DFT results

| Formula | Symmetry | Case | Theory | Remark | Result | experiment |
|---|---|---|---|---|---|---|
| L10 FePt | - | at 12 GPa | r²SCAN+SOC | - | theoretical bandgap energy 0.0 eV | - |
| RbCaSbI<sub>6</sub> | P312 | -0.75% biaxial strain in the (0001) plane | SG4 | without LO-TO splitting | maximum zone-center phonon frequency (no LO-TO splitting) 191 1/cm | - |
| ZnSiN<sub>2</sub> | R3m | -1% biaxial strain in the (10-10) plane | BLYP+D3(BJ) | - | theoretical minimum direct band gap 0.854 eV | - |
| CoPt4 | I4/mmm | - | WC | - | net spin moment 0.6 Bohr magnetons per atom | - |
| C15 TiCr<sub>2</sub> | - | +3% biaxial strain in the (001) plane, other dimensions held | revTPSS | - | theoretical bandgap energy 0.0 eV | - |
| β-AgAlO<sub>2</sub> | - | - | HSE | - | theoretical bandgap energy 2.4 eV | band gap = 2.95 eV (powder) |
| Ti4HfRu | P4/mmm | - | PET-MAD-S 1.6 (machine-learned potential) | - | B<sub>0</sub> 103 GPa | - |
| B<sub>4</sub>AsP<sub>3</sub> | P-43m | - | r²SCAN | - | formation energy from the elements -0.4 eV/atom | - |
| YScIn<sub>2</sub>N<sub>4</sub> | R3m | -1% uniaxial strain along [0001] | PET-OMat-S (machine-learned potential) | - | mean atomic volume 13 Å³ per atom | - |
| Sc<sub>2</sub>YN<sub>3</sub> | P-3m1 | - | LDA | - | lowest ω<sub>opt</sub>(Γ) (< 0 if imaginary) 157.3 1/cm | - |
| MgZn<sub>4</sub>Se<sub>5</sub> | R3m | - | r²SCAN | - | mean atomic volume 23 Å³ per atom | - |
| Pt<sub>3</sub>Cu<sub>2</sub> | R-3m | at 8 GPa | MEAM (force field) | - | mean atomic volume 14 Å³ per atom | - |
| Mg<sub>5</sub>OTe<sub>4</sub> | I-4m2 | - | r²SCAN | - | mean atomic volume 27 Å³ per atom | - |
| Nb<sub>4</sub>Mo | P-1 | - | AM05 | - | mean density of states in a window of roughly ±0.4 eV centred on E<sub>F</sub> 1.120 states/eV per atom | - |
| Mg<sub>2</sub>PSb<sub>3</sub> | Cmc2<sub>1</sub> | - | rev-vdW-DF2 | - | formation energy from the elements 0.0 eV/atom | - |
| HfSeH<sub>2</sub> | R3m | -0.75% biaxial strain in the (0001) plane | rev-vdW-DF2 | - | mean atomic volume 12 Å³ per atom | - |
| orthorhombic Ti<sub>3</sub>Sn | - | - | HSE03 | - | mean density of states in a window of roughly ±0.2 eV centred on E<sub>F</sub> 0.716 states/eV per atom | - |
| Ag<sub>4</sub>CuIn | P3m1 | - | SevenNet-0 (machine-learned potential) | - | mean atomic volume 18 Å³ per atom | - |
| TaZr<sub>2</sub>Mo<sub>5</sub> | I4/mmm | - | r²SCAN+SOC | - | formation energy from the elements 0.0 eV/atom | - |
| LaScSe<sub>2</sub> | R3m | on the lattice of YScSe2 | r²SCAN | - | mean nearest-neighbour distance 2.727 Å; average distance from the La site to its 6 nearest neighbors 2.974 Å | - |
| Nb<sub>5</sub>Fe | P4/mmm | +1.6% biaxial strain in the (001) plane, other dimensions held | r²SCAN+rVV10 | - | mean density of states in a window of roughly ±0.2 eV centred on E<sub>F</sub> 1.061 states/eV per atom; spin polarisation near the Fermi level 7.74 %; largest local magnetic moment (spin contribution) 2.238 μ_B; elastic strain energy 9.898 meV atom⁻¹; half-trace of the in-plane stress tensor (compression negative) 5.696 GPa | - |
| Zn<sub>6</sub>S<sub>3</sub>Se<sub>2</sub>Te | P31m | - | GGA-PBEsol | doubtful | static relative permittivity 10 | - |
| half-Heusler TaFeSb | F-43m | +0.8% biaxial strain in the (111) plane | PET-OMat-S (machine-learned potential) | - | elastic strain energy 1.659 meV atom⁻¹; half-trace of the in-plane stress tensor (compression negative) 1.956 GPa | - |
| TaCdI<sub>4</sub> | C2/m | - | HSE06+D3(BJ) | - | formation energy from the elements -0.6 eV/atom | - |